Crystal  Symmetry  Case  Theory  Volume [Å³ per atom]  measured
scandium phosphide  #194  hexagonal wurtzite as starting point  AM05  22.5  ScP (Fm-3m): volume = 18.74 Å³/atom (diffraction)
Rh5InAl4  P4/mmm  -  r²SCAN+SOC  13.9  -
Cu7Pb  Fm-3m  -  r2SCAN meta-GGA  13.3  -
PdCo$_2$Pt$_5$Ni$_2$  #10  -  EAM (force field)  13.2  -
Au$_3$Ag$_6$Sn$_2$Bi  #156  -  PET-OMat-S (machine-learned potential)  20.4  -
Cs3RbK2BiAs  P3m1  -  vdW-DF2  51.9  -
Sr2PtAuGa12  I4/mmm  -  HSE03  20.1  -
MnN  I4/mmm  -1% biaxial strain in the (100) plane  DFT (PBEsol)  8.4  -